Task: estimate the DFT (r2SCAN) result for SnAu₂Cu₃ [C2/m] (biaxial ε∥ = -3%, (010) plane).
Answer: density of states N(E) averaged over approximately EF ± 0.2 eV 0.297 states/eV per atom

Task: estimate the DFT-LDA result for Ta2NbRe [Fm-3m].
Answer: density of states N(E) averaged over approximately EF ± 0.2 eV 0.695 states/eV per atom and average vF 6.778 10⁵ m/s

Task: estimate the LAK result for PtVNb₆ [Pm3̄].
Answer: density of states N(E) averaged over approximately EF ± 0.2 eV 1.178 states/eV per atom

Task: estimate the WC result for Al₄Cu₂NiRu [Pmmm].
Answer: density of states N(E) averaged over approximately EF ± 0.2 eV 0.348 states/eV per atom

Task: estimate the DFT (PBEsol) result for VNbN₂ [P3m1] (cell parameters taken from NbAlN₂).
Answer: density of states N(E) averaged over approximately EF ± 0.2 eV 0.650 states/eV per atom, average vF 2.741 10⁵ m/s, free-carrier plasma energy averaged over all directions 3.513 eV, bare in-plane plasma frequency ωp,ab 3.281 eV, unscreened plasma frequency along c 3.937 eV and ⟨ρλ⟩ (orientational average) 12.93 10⁻¹⁶ Ω m²

Task: estimate the LDA (VWN) result for Zn₂NiRh [Fm3̄m].
Answer: density of states N(E) averaged over approximately EF ± 0.2 eV 0.348 states/eV per atom and average vF 5.469 10⁵ m/s

Task: estimate the DFT (r2SCAN) result for L12 Ni3Co [Pm-3m] (remark: doubtful: the cells may be in different spin or electronic states, so their differences needn't come from the stated change).
Answer: density of states N(E) averaged over approximately EF ± 0.2 eV 1.074 states/eV per atom, average vF 2.827 10⁵ m/s, spin polarization near the Fermi level -76.33 % and largest local magnetic moment (spin contribution) 1.947 μ_B
As measured, Ni3Co (alloy, Fm-3m) has an ordered moment of 1.9 μB (for Co, neutron diffuse scattering).

Q: What does DFT-LDA give for hcp Pb [P63/mmc]?
A: The density of states N(E) averaged over approximately EF ± 0.2 eV is 0.518 states/eV per atom and the average vF is 12.29 10⁵ m/s.

Task: estimate the rev-vdW-DF2 result for Ti2RuZn [P4/mmm] (-2% uniaxial strain along [001]).
Answer: density of states N(E) averaged over approximately EF ± 0.2 eV 0.459 states/eV per atom, average vF 3.286 10⁵ m/s, strain energy 2.207 meV/atom and σ_uniaxial (tensile > 0) -2.417 GPa

Q: What does DFT-LDA give for Al₃CoSc₃Ge₂ [P6̄2m]?
A: The density of states N(E) averaged over approximately EF ± 0.2 eV is 0.317 states/eV per atom.

Q: What does DFT (PBEsol) give for ZnTaTi₂ [P4/mmm]?
A: The density of states N(E) averaged over approximately EF ± 0.2 eV is 1.315 states/eV per atom, the average vF is 2.892 10⁵ m/s, the free-carrier plasma energy averaged over all directions is 4.876 eV, the bare in-plane plasma frequency ωp,ab is 5.381 eV, the unscreened plasma frequency along c is 3.662 eV and the ⟨ρλ⟩ (orientational average) is 7.334 10⁻¹⁶ Ω m².

Q: What does mBEEF give for fct PtCo?
A: The density of states N(E) averaged over approximately EF ± 0.2 eV is 0.751 states/eV per atom, the average vF is 4.693 10⁵ m/s, the spin polarization near the Fermi level is -57.54 % and the largest local magnetic moment (spin contribution) is 2.130 μ_B.
When PtCo (P4/mmm) is measured, the ordered moment is 1.7 μB (for Co, on a powder).

Q: What does DFT (r2SCAN) give for AgZn₂Nb [P4/mmm]?
A: The density of states N(E) averaged over approximately EF ± 0.2 eV is 0.366 states/eV per atom, the average vF is 6.327 10⁵ m/s, the free-carrier plasma energy averaged over all directions is 5.486 eV, the bare in-plane plasma frequency ωp,ab is 5.946 eV, the unscreened plasma frequency along c is 4.424 eV and the ⟨ρλ⟩ (orientational average) is 12.76 10⁻¹⁶ Ω m².

Task: estimate the DFT (PBEsol) result for Au₄W [R3̄m].
Answer: density of states N(E) averaged over approximately EF ± 0.2 eV 0.511 states/eV per atom, GH 25.32 GPa, Hill-averaged Young's modulus 72.88 GPa, C11 251.4 GPa, C12 220.4 GPa and C13 148.7 GPa

Q: What does hybrid DFT (HSE06) give for PdSrP [I4₁md] (uniaxial strain ∥ [100]: -0.5%)?
A: The density of states N(E) averaged over approximately EF ± 0.2 eV is 0.345 states/eV per atom, the strain energy is 0.172 meV/atom and the σ_uniaxial (tensile > 0) is -0.476 GPa.

Task: estimate the DFT-LDA result for RuP [Cmcm].
Answer: density of states N(E) averaged over approximately EF ± 0.2 eV 0.491 states/eV per atom and average vF 5.468 10⁵ m/s

Q: What does optB88-vdW give for Ca2Rh2Mg [Immm]?
A: The density of states N(E) averaged over approximately EF ± 0.2 eV is 0.495 states/eV per atom.

Q: What does DFT (PBEsol) give for Cu₄NbMg [F4̄3m]?
A: The density of states N(E) averaged over approximately EF ± 0.2 eV is 0.807 states/eV per atom.

Q: What does DFT (PBEsol) give for GaAuNi₂ [P4/mmm] (remark: doubtful: the average over energy may be far from the value at the Fermi level itself, and can even change the other way)?
A: The density of states N(E) averaged over approximately EF ± 0.2 eV is 0.498 states/eV per atom and the average vF is 2.068 10⁵ m/s.

Task: estimate the optPBE-vdW result for ZnRhSc₂ [Fm3̄m].
Answer: density of states N(E) averaged over approximately EF ± 0.2 eV 0.643 states/eV per atom and average vF 5.086 10⁵ m/s

Q: What does optPBE-vdW give for Ge₂SiC [P3m1]?
A: The density of states N(E) averaged over approximately EF ± 0.2 eV is 0.175 states/eV per atom.

Task: estimate the hybrid DFT (HSE06) result for GaPd₅Se [P4/mmm].
Answer: density of states N(E) averaged over approximately EF ± 0.2 eV 0.345 states/eV per atom

Task: estimate the r2SCAN+rVV10 result for CuPd₂Ca₂ [Immm].
Answer: density of states N(E) averaged over approximately EF ± 0.2 eV 0.317 states/eV per atom

Task: estimate the DFT-LDA result for CsCo2P2 [I4/mmm] (-0.8% uniaxial strain along [001]).
Answer: density of states N(E) averaged over approximately EF ± 0.2 eV 0.537 states/eV per atom

Task: estimate the DFT-LDA result for In₄NAs₃ [Amm2] (cell parameters taken from In₄NP₃).
Answer: density of states N(E) averaged over approximately EF ± 0.2 eV 0.153 states/eV per atom

Q: What does WC give for 2H-Ag (biaxial ε∥ = -2%, (112̄0) plane)?
A: The density of states N(E) averaged over approximately EF ± 0.2 eV is 0.279 states/eV per atom and the average vF is 13.44 10⁵ m/s.

Task: estimate the AM05 result for InNb₃ [Pm3̄n] (under an applied pressure of 3 GPa).
Answer: density of states N(E) averaged over approximately EF ± 0.2 eV 1.520 states/eV per atom

Q: What does SCAN give for Heusler InAu₂Y?
A: The density of states N(E) averaged over approximately EF ± 0.2 eV is 0.397 states/eV per atom.

Q: What does DFT (PBEsol) give for Heusler GaCo₂Fe (uniaxial strain ∥ [111]: +1.5%)?
A: The density of states N(E) averaged over approximately EF ± 0.2 eV is 0.289 states/eV per atom, the average vF is 5.885 10⁵ m/s, the spin polarization near the Fermi level is 52.02 %, the largest local magnetic moment (spin contribution) is 2.770 μ_B, the strain energy is 2.710 meV/atom and the σ_uniaxial (tensile > 0) is 5.028 GPa.

Q: What does DFT (r2SCAN) give for GaCo₄Y [F4̄3m]?
A: The density of states N(E) averaged over approximately EF ± 0.2 eV is 1.096 states/eV per atom, the spin polarization near the Fermi level is -49.51 % and the largest local magnetic moment (spin contribution) is 1.825 μ_B.
Experimentally, GaCo4Y (alloy, P6/mmm) has an ordered moment of 1 μB (for Co, 293 K, neutron powder diffraction).

Task: estimate the DFT (PBEsol) result for ordered GaTe₀.₅Se₀.₅ [R3̄m] (shear strain of +3% between the [112̄0] and [11̄00] directions).
Answer: density of states N(E) averaged over approximately EF ± 0.2 eV 0.399 states/eV per atom, average vF 9.519 10⁵ m/s, strain energy 1.848 meV/atom and τ 0.833 GPa

Q: What does DFT (r2SCAN) give for NiYAs [P6₃mc] (cell parameters taken from YPdAs)?
A: The density of states N(E) averaged over approximately EF ± 0.2 eV is 0.308 states/eV per atom.